Calculated properties

Ba₂NF (R-3m, rhombohedral) | r2SCAN+D4 (remark: without LO-TO splitting) | highest optical phonon frequency at Γ: 393 cm-1
Au₂P₂SeS₃ (P1, triclinic) | rVV10 | E_f: -0.12 eV per atom
In₆P₃BiSb₂ (P3m1, trigonal) | LDA | cell volume per atom: 29.6 Å³/atom
In₃AlP₂Sb₂ (P3m1, trigonal) | MACE-MPA-0 (machine-learned potential) | cell volume per atom: 29.6 Å³/atom
HgBe2SSe2 (P3m1) | LDA | cell volume per atom: 18.9 Å³/atom
Si₅C (Imm2, orthorhombic) | r2SCAN-L | cell volume per atom: 16.3 Å³/atom
HgMg₄STe₄ (R3m, rhombohedral) | PET-MAD-S 1.6 (machine-learned potential) | lowest q = 0 optical phonon frequency ν_opt (minus sign if imaginary): 21.27 cm-1
β-PbO2 (P42/mnm), -1.2% biaxial strain in the (100) plane | GW (G0W0@PBEsol) (remark: doubtful: the step to a band edge, which was taken from another method's bands, may not hold here) | calculated E_g (direct): 0.444 eV
Tl₃PS₃ (R3m, rhombohedral) | MS0 | electron effective mass: 0.42 m0
Mg₃Sc₃Zn₂Al (P-62m, hexagonal) | r2SCAN | calculated band gap: 0.00 eV
La₂PtO₂ (I4/mmm, tetragonal) | LDA (VWN) | hole conductivity effective mass (directional harmonic mean): 0.361 m0
BaZrAs2O8 (P-3) | MACE-MPA-0+D3(BJ) (machine-learned potential) | elastic stiffness coefficient c44: 26.34 GPa | Poisson's ratio (Voigt–Reuss–Hill average): 0.252 | speed of sound (longitudinal, polycrystalline): 3.810 km s⁻¹ | transverse acoustic velocity v_T in polycrystalline form: 2.194 km s⁻¹ | θ_D from the mean sound velocity: 289.4 K
CdCo3Al2 (P4/mmm) | PBEsol | elastic stiffness coefficient c33: 233.9 GPa | elastic stiffness coefficient c44: 127.3 GPa | isotropically averaged Drude plasma energy: 3.719 eV | ab-plane unscreened plasma frequency: 3.903 eV | intraband plasma frequency ω_p (E ∥ c): 3.319 eV | direction-averaged resistivity scaling figure of merit (ρ_0λ): 14.63 10⁻¹⁶ Ω m²
RbCdBiI₆ (P312, trigonal), at 1.5 GPa | HSE06 | calculated band gap: 3.43 eV
wurtzite AlN (P6₃mc, hexagonal), -2.25% biaxial strain in the (11-20) plane | r2SCAN | lowest q = 0 optical phonon frequency ν_opt (minus sign if imaginary): 249.3 cm-1 | directionally averaged lattice thermal conductivity κ_L at 300 K: 376.6 W/m-K | lattice thermal conductivity κ_⊥ (normal to c) at 300 K: 386.0 W/m-K | c-axis κ_lat at 300 K: 357.7 W/m-K | isotopically pure lattice thermal conductivity κ_pure at 300 K, averaged over x, y and z: 377.1 W/m-K [experimental value: unstrained AlN (P63mc): thermal conductivity 260 W/(m K) (ceramic, >99.8% purity), thermal conductivity 250 W/(m K) (ceramic); unstrained AlN (wurtzite, P63mc): thermal conductivity 2.85 W/(cm K) (300 K, highest measured value)]
Mg₂CdZn₃O₆ (P3m1, trigonal), +1.6% biaxial strain in the (10-10) plane, other dimensions held | MS1 | calculated band gap: 1.50 eV
cubic Rb₂GeF₆ | SevenNet-l3i5 (machine-learned potential) | cell volume per atom: 18.4 Å³/atom [experimental value: Rb2GeF6 (P63mc): volume 16.35 Å³/atom (diffraction)]
GaPSSe₃ (P1, triclinic), +0.5% biaxial strain in the (001) plane | PBEsol | cell volume per atom: 24.7 Å³/atom
NaMoAl2F6 (Fm-3m) | SevenNet-0 (machine-learned potential) (remark: without LO-TO splitting) | highest optical phonon frequency at Γ: 527 cm-1
ReO3-type WO₃, +3.6% biaxial strain in the (111) plane | PBEsol+SOC (remark: without LO-TO splitting) | highest optical phonon frequency at Γ: 566 cm-1
Ga₂SeTe₂ (Imm2, orthorhombic) | HLE17 | electron effective mass: 0.20 m0
Ba₂CoAgC (P4/mmm, tetragonal), at 3 GPa | HSE12s+SOC (remark: doubtful: the cells may be in different spin or electronic states, so their differences needn't come from the stated change) | DOS within ~0.2 eV of E_F: 0.524 states/eV per atom
Mo₃Ru₂Cu₃ (P-4m2, tetragonal) | PBEsol | bulk resistivity at room temperature: 75.9 uOhm cm
CuMnAs (P4/nmm), -1% biaxial strain in the (001) plane | r2SCAN (remark: not the ground state; doubtful: it relaxed to a cell whose proportions differ from the given one's by over 8%) | lowest q = 0 optical phonon frequency ν_opt (minus sign if imaginary): 73.43 cm-1